Simulation summary

Compound & Space group & Case & Theory & Remark & Result & experimental value \\
\hline
Hf$_2$PtS$_3$Se$_3$ & - & substitutional Bi on the Se site (site 1 of 3) in a sheet, 1 out of 9 & DFT-HSE06 & - & calculated maximum gap around the Fermi energy 0.344 eV; calculated electronic gap between occupied and empty levels 0.000 eV & - \\
ZrVSi$_2$O$_7$ & C2 & - & RS-DDH & - & calculated maximum gap around the Fermi energy 3.325 eV; calculated electronic gap between occupied and empty levels 3.325 eV; maximum spin magnetic moment on a single atom 2.660 Bohr magnetons & - \\
AlB$_3$N$_4$ & P$\bar{4}$3m & substitutional Ge on the B site, 1 out of 12 & DFT-PBEsol & - & calculated maximum gap around the Fermi energy 3.188 eV; calculated electronic gap between occupied and empty levels 0.000 eV & - \\
beta-K2SO4-type dibarium silicate & - & substitutional Fe on the Si site, 1 out of 4 & AK13 & doubtful & calculated maximum gap around the Fermi energy 1.841 eV & - \\
Al$_7$P$_4$As$_3$ & Cm & neutral As-on-Al antisite defect (site 2 of 7), periodic cell with 42 atoms & HSE12s & - & calculated maximum gap around the Fermi energy 1.003 eV; calculated electronic gap between occupied and empty levels 0.662 eV & - \\
BaTaRhO6 & P312 & - & DFT-HSE06 & - & calculated maximum gap around the Fermi energy 1.472 eV; calculated electronic gap between occupied and empty levels 0.965 eV; maximum spin magnetic moment on a single atom 1.113 Bohr magnetons & - \\
LiBrF$_4$ & I$\bar{4}$ & substitutional S on the Br site, doped with 25% sulfur & revTPSS & - & calculated maximum gap around the Fermi energy 1.819 eV; calculated electronic gap between occupied and empty levels 1.819 eV & - \\
ordered Sc$_{0.25}$In$_{0.5}$Al$_{0.25}$N & Amm2 & substitutional Cd on the Sc site, 1 out of 4 & DFT-HSE06 & - & calculated maximum gap around the Fermi energy 1.021 eV; calculated electronic gap between occupied and empty levels 0.627 eV; total spin magnetic moment of the cell 1 Bohr magnetons; maximum spin magnetic moment on a single atom 0.316 Bohr magnetons & - \\
Cs5F4Cl & C2/m & neutral H interstitial, 30-atom cell & r2SCAN0 & doubtful: the cell's symmetry or starting geometry may have kept it from a lower structure & calculated maximum gap around the Fermi energy 5.938 eV & - \\
double perovskite NaMgLaWO$_6$ & C2/m & substitutional Pb on the Na site, 1 out of 4 & r2SCAN+rVV10 & - & calculated maximum gap around the Fermi energy 3.243 eV; calculated electronic gap between occupied and empty levels 0.000 eV & - \\
LuScCu$_2$O$_2$Se$_2$ & P4mm & substitutional Ca on the Lu site, 1 out of 4 & DFT-r2SCAN & - & calculated maximum gap around the Fermi energy 1.431 eV; calculated electronic gap between occupied and empty levels 0.000 eV & - \\
Pb$_6$S$_2$SeTe$_3$ & C2 & neutral O interstitial, periodic cell with 36 atoms & DFT-HSE06 & - & calculated maximum gap around the Fermi energy 1.062 eV & - \\
Sr2CoGe2O7 & P-421m & neutral Co-on-Sr antisite, 48-atom cell & r2SCAN+rVV10 & doubtful & calculated maximum gap around the Fermi energy 0.554 eV & - \\
Ca$_4$MgSe$_5$ & R$\bar{3}$m & - & r2SCAN+D3(BJ) & - & calculated maximum gap around the Fermi energy 2.505 eV; calculated electronic gap between occupied and empty levels 2.505 eV & - \\
Mn$_3$B$_2$O$_6$ & Pnnm & substitutional S on the O site (site 1 of 2), 1 out of 24 & DFT-r2SCAN & not the ground state & calculated maximum gap around the Fermi energy 1.868 eV; calculated electronic gap between occupied and empty levels 1.868 eV & - \\
Cd$_3$Zn$_4$S$_4$Se$_3$ & R3m & neutral Zn-on-Cd antisite defect (site 2 of 3), periodic cell with 42 atoms & revM11 & - & calculated maximum gap around the Fermi energy 6.764 eV; calculated electronic gap between occupied and empty levels 6.764 eV & - \\
Ag$_3$VSe$_4$ & P$\bar{4}$3m & neutral vanadium vacancy, periodic cell with 32 atoms & DFT-PBEsol & - & calculated maximum gap around the Fermi energy 0.695 eV; calculated electronic gap between occupied and empty levels 0.000 eV & - \\
MoSeTe & Imm2 & substitutional As on the Se site (site 2 of 2), 1 out of 8 & DFT (LDA) & - & calculated maximum gap around the Fermi energy 0.433 eV; calculated electronic gap between occupied and empty levels 0.000 eV & - \\
BaH$_5$O$_3$Br & P4/nmm & substitutional F on the O site (1-fold site), 1 out of 12 & HSE06+D3(BJ) & - & calculated maximum gap around the Fermi energy 5.412 eV; calculated electronic gap between occupied and empty levels 0.000 eV & - \\
Mg$_5$Zn$_2$O$_7$ & Immm & substitutional Ca on the Mg site (site 1 of 3), doped with 10% calcium & DD-PBE0 & - & calculated maximum gap around the Fermi energy 5.811 eV; calculated electronic gap between occupied and empty levels 5.811 eV & - \\
K$_3$ReC$_4$N$_4$O$_2$ & P$\bar{1}$ & substitutional Ga on the C site (site 1 of 2), 1 out of 8 & DFT-HSE06 & doubtful: two programs disagree under PBEsol & calculated maximum gap around the Fermi energy 2.351 eV & - \\
Y$_2$ScAlO$_6$ & R$\bar{3}$ & substitutional Ca on the Sc site, 1 out of 4 & DFT-r2SCAN & - & calculated maximum gap around the Fermi energy 5.031 eV; calculated electronic gap between occupied and empty levels 0.000 eV & - \\
MgZn$_2$S$_3$ & P31m & substitutional As on the S site (next to 4 Zn), 1 out of 18 & DFT (LDA) & doubtful: the moment doesn't fit the electron count, so bands are partly filled on this k-mesh & calculated maximum gap around the Fermi energy 1.993 eV; calculated electronic gap between occupied and empty levels 0.000 eV & - \\
β-Al2TiO5 & Cmcm & Pd substituting for Al, 12.5% Pd & DFT-HSE06 & - & calculated maximum gap around the Fermi energy 2.700 eV; calculated electronic gap between occupied and empty levels 2.700 eV; total spin magnetic moment of the cell 1 Bohr magnetons; maximum spin magnetic moment on a single atom 0.606 Bohr magnetons & - \\
ordered Li$_2$S$_{0.5}$Se$_{0.5}$ & P4/mmm & substitutional P on the S site, 1 out of 4 & DFT-HSE06 & - & calculated maximum gap around the Fermi energy 1.649 eV; calculated electronic gap between occupied and empty levels 0.549 eV; total spin magnetic moment of the cell 1 Bohr magnetons; maximum spin magnetic moment on a single atom 0.325 Bohr magnetons & - \\
ordered Ga$_{0.75}$Al$_{0.25}$P$_{0.75}$As$_{0.25}$ & Pm & substitutional Ge on the Al site, 1 out of 4 & DFT-r2SCAN & - & calculated maximum gap around the Fermi energy 1.294 eV; calculated electronic gap between occupied and empty levels 0.000 eV & - \\
ordered HfSn$_{0.5}$Ge$_{0.5}$O$_4$ & Cmm2 & substitutional Ga on the Sn site, 1 out of 4 & DFT-HSE06 & - & calculated maximum gap around the Fermi energy 4.284 eV; calculated electronic gap between occupied and empty levels 0.000 eV & - \\
KVCl6 & F-43m & neutral K vacancy, 32-atom cell & DFT (LDA) & - & calculated maximum gap around the Fermi energy 0.675 eV; calculated electronic gap between occupied and empty levels 0.000 eV & - \\
ZnSeO3 & Pnma & Ag substituting for Zn, 1 in 8 & DFT-HSE06 & - & calculated maximum gap around the Fermi energy 3.365 eV; calculated electronic gap between occupied and empty levels 1.561 eV; total spin magnetic moment of the cell 1 Bohr magnetons; maximum spin magnetic moment on a single atom 0.513 Bohr magnetons & - \\
Cd$_5$HgSe$_4$Te$_2$ & Cm & neutral Cd-on-Te antisite defect (next to 4 Cd), periodic cell with 36 atoms & DFT-HSE06 & - & calculated maximum gap around the Fermi energy 0.561 eV; calculated electronic gap between occupied and empty levels 0.342 eV & - \\
tetragonal SrTiO3 & I4/mcm & Ba substituting for Sr, 1 in 8 & DFT-HSE06 & - & calculated maximum gap around the Fermi energy 3.289 eV; calculated electronic gap between occupied and empty levels 3.289 eV & undoped SrTiO3 (perovskite, I4/mcm): band gap = 3.22 eV (single crystal, 8 K, photoluminescence) \\
tetragonal perovskite potassium metaniobate & - & substitutional Eu on the K site, doped with 16.7% europium & DFT-HSE06 & - & calculated maximum gap around the Fermi energy 2.206 eV; calculated electronic gap between occupied and empty levels 0.000 eV & - \\